Simulation summary

[r2SCAN] Li2MgH4 (I4/mmm, #139): density = 0.966 g/cm³, mean distance to the nearest neighbour = 1.821 Å, lattice constant a = 3.684 Å, lattice constant c = 10.69 Å, mean distance from the Li site to its 9 nearest neighbours = 2.458 Å
[r2SCAN] ZrSn3O8 (Pmmm, #47): density = 6.468 g/cm³, mean distance to the nearest neighbour = 2.068 Å, lattice constant a = 3.209 Å, lattice constant b = 6.767 Å, lattice constant c = 6.802 Å, mean distance from the Zr site to its 6 nearest neighbours = 2.089 Å
[r2SCAN] Ba2RhVO6 (Fm-3m, #225): density = 6.994 g/cm³, mean distance to the nearest neighbour = 2.100 Å, lattice constant a = 7.927 Å, mean distance from the V site to its 6 nearest neighbours = 1.904 Å
[r2SCAN] zinc diarsenide (I4122, #98): density = 5.553 g/cm³, mean distance to the nearest neighbour = 2.474 Å, lattice constant a = 7.650 Å, lattice constant c = 4.399 Å, mean distance from the Zn site to its 4 nearest neighbours = 2.554 Å [expt.: ZnAs2 (orthorhombic): density = 5.08 g/cm³]
[HSE06] SrCaAuP (F-43m, #216): density = 5.955 g/cm³, mean distance to the nearest neighbour = 3.182 Å, lattice constant a = 7.348 Å, mean distance from the P site to its 8 nearest neighbours = 3.182 Å
[r2SCAN] Ge3C (P3m1): density = 5.570 g/cm³, mean distance to the nearest neighbour = 2.127 Å, lattice constant a = 3.604 Å, lattice constant c = 6.092 Å, mean distance from the C site to its 4 nearest neighbours = 2.124 Å
[HSE06] Cs2KAl3Bi3H3 (R3, #146): density = 4.812 g/cm³, mean distance to the nearest neighbour = 2.228 Å, lattice constant a = 7.850 Å, lattice constant c = 19.71 Å, mean distance from Cs to its 3 nearest neighbours = 2.901 Å, mean distance from K to its 3 nearest neighbours = 2.693 Å
[HSE06] Cs4Cd2SeS3 (Cm, #8): density = 4.243 g/cm³, mean distance to the nearest neighbour = 2.986 Å, lattice constant a = 15.84 Å, lattice constant b = 6.848 Å, lattice constant c = 7.553 Å, β of the conventional cell = 117.1 °
[r2SCAN] titanium aluminide (P63/mmc, #194): density = 3.747 g/cm³, mean distance to the nearest neighbour = 2.842 Å, lattice constant a = 2.883 Å, lattice constant c = 9.213 Å, mean distance from the Ti site to its 12 nearest neighbours = 2.863 Å [expt.: TiAl (P4/mmm): density = 3.8 g/cm³ (stoichiometric binary)]
[r2SCAN] VMo2N3 (R32, #155): density = 8.208 g/cm³, mean distance to the nearest neighbour = 2.127 Å, lattice constant a = 4.898 Å, lattice constant c = 8.321 Å, mean distance from Mo to its 6 nearest neighbours = 2.147 Å, mean distance from V to its 6 nearest neighbours = 2.133 Å
[PBEsol] Rb2HfBr6 (I4/m): density = 4.605 g/cm³, mean distance to the nearest neighbour = 2.818 Å, lattice constant a = 7.461 Å, lattice constant c = 10.74 Å, mean distance from the Hf site to its 6 nearest neighbours = 2.600 Å
[r2SCAN] Ta2Ge (I4/mcm, #140): density = 14.35 g/cm³, mean distance to the nearest neighbour = 2.653 Å, lattice constant a = 6.194 Å, lattice constant c = 5.243 Å, mean distance from the Ge site to its 10 nearest neighbours = 2.659 Å
[r2SCAN] ZrNi2Sn (Fm-3m): density = 8.845 g/cm³, mean distance to the nearest neighbour = 2.712 Å, lattice constant a = 6.264 Å, mean distance from the Zr site to its 8 nearest neighbours = 2.712 Å [expt.: density = 8.82 g/cm³ (MnCu2Al type (Heusler), X-ray density, X-ray powder diffraction), a = 6.276 Å (diffraction)]
[HSE06] MnAl2S2Se2 (P1, #1): density = 3.302 g/cm³, lattice constant a = 5.618 Å, lattice constant b = 5.651 Å, lattice constant c = 6.522 Å
[PBEsol] La2AuGe (Amm2): density = 8.549 g/cm³, mean distance to the nearest neighbour = 2.995 Å, lattice constant a = 4.434 Å, lattice constant b = 4.283 Å, lattice constant c = 11.20 Å, mean distance from the Au site to its 9 nearest neighbours = 3.104 Å
[HSE06] Cs2PdTe2 (Immm, #71): density = 5.333 g/cm³, mean distance to the nearest neighbour = 3.142 Å, lattice constant a = 4.097 Å, lattice constant b = 8.416 Å, lattice constant c = 11.33 Å, mean distance from the Te site to its 2 nearest neighbours = 2.666 Å
[HSE06] Ga2AlBN4 (P-42m, #111): density = 5.073 g/cm³, mean distance to the nearest neighbour = 1.742 Å, lattice constant a = 4.244 Å, lattice constant c = 4.239 Å, mean distance from the N site to its first shell of neighbours = 1.640 Å
[r2SCAN] BaTeSeS (Pmm2, #25): density = 5.154 g/cm³, mean distance to the nearest neighbour = 2.876 Å, mean distance from Se to its 2 nearest neighbours = 2.755 Å, mean distance from S to its 2 nearest neighbours = 2.693 Å
[r2SCAN] Hg5Se4Te (R-3m, #166): density = 9.790 g/cm³, mean distance to the nearest neighbour = 2.876 Å, lattice constant a = 4.094 Å, lattice constant c = 50.70 Å, mean distance from the Hg site to its 6 nearest neighbours = 2.907 Å
[PBEsol] chalcopyrite CuTlSe2: density = 7.023 g/cm³, mean distance to the nearest neighbour = 2.468 Å, lattice constant a = 5.847 Å, lattice constant c = 11.78 Å, mean distance from Tl to its 4 nearest neighbours = 2.710 Å [expt.: density = 7.11 g/cm³ (chalcopyrite, L.T.), a = 5.844, c = 11.65 Å (chalcopyrite, 298 K, low-temperature form)]
[r2SCAN] Zr2Ir3Al2 (R-3m, #166): density = 11.06 g/cm³, mean distance to the nearest neighbour = 2.564 Å, lattice constant a = 4.538 Å, lattice constant c = 20.54 Å, mean distance from the Al site to its 11 nearest neighbours = 2.888 Å
[PBEsol] CaPbSSe (R3m): density = 5.797 g/cm³, mean distance to the nearest neighbour = 2.903 Å, lattice constant a = 4.152 Å, lattice constant c = 20.62 Å, mean distance from the Ca site to its 6 nearest neighbours = 2.893 Å
[r2SCAN] WTaAl6 (C2/m, #12): density = 7.161 g/cm³, mean distance to the nearest neighbour = 2.689 Å, lattice constant a = 9.194 Å, lattice constant b = 3.848 Å, lattice constant c = 7.579 Å, β of the conventional cell = 114.3 °
[PBEsol] HfPb2SiO8 (I-4m2, #119): density = 8.041 g/cm³, mean distance to the nearest neighbour = 1.890 Å, lattice constant a = 6.895 Å, lattice constant c = 6.507 Å, mean distance from the Pb site to its first shell of neighbours = 2.201 Å